Simulation summary

r2SCAN run on zinc metagermanate ilmenite(11-20) surface, 7.5-Å-thick slab finished: calculated E_g = 2.59 eV
r2SCAN run on CoPd, slab model of the (100) surface, ~8 Å thick ({110} of the parent cubic lattice) finished: calculated E_g = 0.00 eV
SCAN run on TiCu, slab model of the (100) surface, around 8 angstroms thick, outermost copper swapped out for silver finished: calculated E_g = 0.00 eV
PBE+D3(BJ) run on rhombohedral tetraaluminium tricarbide finished: calculated E_g = 1.31 eV; vs experiment: band gap 3.0 eV (approximate value)
HSE06@PBE run on zinc-blende CdSe in F-43m, (110) surface, 6.5 Å film finished: calculated E_g = 2.27 eV; vs experiment: bulk CdSe (zincblende, F-43m): band gap 1.7 eV (300 K)
HSE06@PBE run on yttrium sesquioxide (Y2O3) in R-3c, (0001) facet, 12.7-Å-thick slab finished: calculated E_g = 3.71 eV; vs experiment: bulk Y2O3 (bixbyite, Ia-3): band gap 5.5 eV
r²SCAN+SOC run on Ge2SiC(100) surface in Pmn21, 9.3-Å-thick slab finished: calculated E_g = 0.00 eV
PBE+D3 run on AgCuZn2 in P4/mmm finished: calculated E_g = 0.00 eV
HSE06@PBE run on zirconium(IV) oxide (ZrO2) in Pca21, (010) facet, 15.3-Å-thick slab finished: calculated E_g = 5.08 eV; vs experiment: bulk ZrO2 (P21/c): band gap 5.3 eV
PBEsol run on HfZrN2(11-20) surface in P-6m2, 4.7-Å-thick slab finished: calculated E_g = 0.00 eV
PBE0@PBE run on boron thiophosphate (BPS4) in I-4 finished: calculated E_g = 4.22 eV; vs experiment: BPS4 (alloy, Ibam): band gap 3.3 eV (UV-vis-NIR spectroscopy)
optB88-vdW run on Sn2GeSi in R3m finished: calculated E_g = 0.00 eV
HSE06 run on c-boron nitride finished: calculated E_g = 5.80 eV; vs experiment: band gap 6.4 eV (zincblende, 300 K, indirect)
HSE06 run on zinc-blende cadmium monosulfide(110) surface, 6.2-Å-thick slab finished: calculated E_g = 2.82 eV; vs experiment: bulk CdS (sphalerite, F-43m): band gap 2.42 eV (298 K)
PBEsol run on tetragonal chromium monoboride(110) surface, 4.1-Å-thick slab finished: calculated E_g = 0.00 eV; vs experiment: bulk CrB (orthorhombic, Bf type, Cmcm): band gap 0 eV (metallic, no gap)
r2SCAN run on L12 Fe3Ge(111) surface, 6.3-Å-thick slab finished: calculated E_g = 0.00 eV